Simulation summary

| Crystal | Space group | System | Theory | Remark | Result | measured |
|---|---|---|---|---|---|---|
| RbSnBr2I | P4/mmm | - | PBE+SOC | without LO-TO splitting | maximum zone-center phonon frequency (no LO-TO splitting) 53 1/cm | - |
| Bi₂SSeTe | - | sheet, +1.5% in-plane biaxial strain | PET-OMat-S (machine-learned potential) | without LO-TO splitting | maximum zone-center phonon frequency (no LO-TO splitting) 203 1/cm | - |
| cubic scandium nitride | - | - | DFT-r2SCAN | - | B_0 214 GPa | bulk modulus = 221 GPa (powder, synchrotron XRD in a diamond anvil cell to 53.9 GPa) |
| AgCrSSe | R3m | constrained to the NaCrSSe lattice | DFT-PBE | - | maximum site-projected spin moment 3.000 μ_B | - |
| CrMn₃Ge₄ | R3 | - | PET-OMat-S (machine-learned potential) | - | B_0 120 GPa | - |
| ordered Ta₀.₅Nb₀.₅W | F-43m | under 6 GPa | PET-OMAD-S (machine-learned potential) | - | volume per atom 16 Å³/atom | - |
| CaMnTe₂ | C2/m | - | SevenNet-l3i5 (machine-learned potential) | - | G_VRH 17.60 GPa; Young's modulus (Voigt–Reuss–Hill average) 45.76 GPa; Voigt-Reuss-Hill Poisson ratio ν_VRH 0.300; polycrystalline P-wave velocity 3.506 km/s; S-wave velocity of the polycrystalline material 1.873 km/s; Θ_D (elastic) 202.8 K | - |
| LiSbS₂ | P3m1 | - | WC | - | E_form -0.6 eV per atom | - |
| 1T-hafnium diselenide | - | - | rev-vdW-DF2 | - | G_VRH 24.22 GPa; Young's modulus (Voigt–Reuss–Hill average) 58.99 GPa; second-order elastic constant C11 120.0 GPa; second-order elastic constant C12 24.22 GPa; second-order elastic constant C13 9.16 GPa | - |
| Rb₂Se (rubidium selenide) | P6₃/mmc | under 0.5 GPa | DFT-PBE | without LO-TO splitting | maximum zone-center phonon frequency (no LO-TO splitting) 122 1/cm | - |
| GeBi₂Se₄ | - | sheet | DFT-r2SCAN | - | calculated energy gap 0.2 eV | - |
| Y₃Sc₂InSb₆ | P3m1 | - | DFT-r2SCAN | - | ρ 5.897 g/cm³; ⟨d_NN⟩ 3.014 Å; lattice parameter a 4.296 Å; unit-cell edge length c 21.18 Å; average of the 6 shortest interatomic distances from the Sb site 3.045 Å | - |
| Ti₆NbN₇ | R-3m | - | PET-MAD-S 1.6 (machine-learned potential) | - | G_VRH 145.4 GPa; Young's modulus (Voigt–Reuss–Hill average) 366.8 GPa; second-order elastic constant C11 436.0 GPa; second-order elastic constant C12 138.7 GPa; second-order elastic constant C13 188.8 GPa; second-order elastic constant C33 400.1 GPa | - |
| Mg2VP2O9 | I4cm | - | PBE+U | - | E_form -2.9 eV per atom | - |
| ordered Mg₀.₅Zn₀.₅O | P3m1 | - | DFT (LDA) | doubtful | frequency of the lowest Γ-point optical mode (negative values denote imaginary frequencies) 126.9 1/cm | - |
| Fe2Pt3AuNi2 | Pmm2 | - | SevenNet-0 (machine-learned potential) | without LO-TO splitting | maximum zone-center phonon frequency (no LO-TO splitting) 198 1/cm | - |
| InGa₂P₂As | Imm2 | +2.4% strain along [100], no Poisson relaxation | MACE-MPA-0 (machine-learned potential) | - | E_strain 4.975 meV atom⁻¹; σ (uniaxial, tension positive) 2.739 GPa | - |
| TaNbO₅ | P2₁/m | - | DFT-r2SCAN | - | volume per atom 14 Å³/atom | - |
| RbGeI₃ (rubidium germanium iodide) | P2₁/m | - | PET-OMat-S (machine-learned potential) | - | E_form -0.9 eV per atom | - |
| ordered MgGe₀.₅Si₀.₅O₃ | Cc | under biaxial strain of -1.2% in the (010) plane | DFT-PBEsol | - | calculated energy gap 3.3 eV | - |
| SrFe2Si2O8 | P-3 | - | DFT-r2SCAN | - | magnetic moment per atom 0.0 μB per atom | - |
| K₂ZnF₂Cl₂ | I4/mmm | - | PET-MAD-S 1.6 (machine-learned potential) | - | G_VRH 11.20 GPa; Young's modulus (Voigt–Reuss–Hill average) 29.60 GPa; second-order elastic constant C11 42.47 GPa; second-order elastic constant C12 7.84 GPa; second-order elastic constant C13 22.64 GPa; second-order elastic constant C33 81.13 GPa | - |
| RbOH (rubidium hydroxide) | Cmcm | +2% equibiaxial strain in (001), other strain components zero | revPBE | doubtful: it relaxed to a cell whose proportions differ from the given one's by over 8% | calculated E_g^dir 2.755 eV | - |
| ordered Si₀.₅Ge₀.₃₇₅Sn₀.₁₂₅ | Cm | +2.4% strain along [010], no Poisson relaxation | GFN1-xTB (tight binding) | - | E_strain 5.352 meV atom⁻¹; σ (uniaxial, tension positive) 2.895 GPa | - |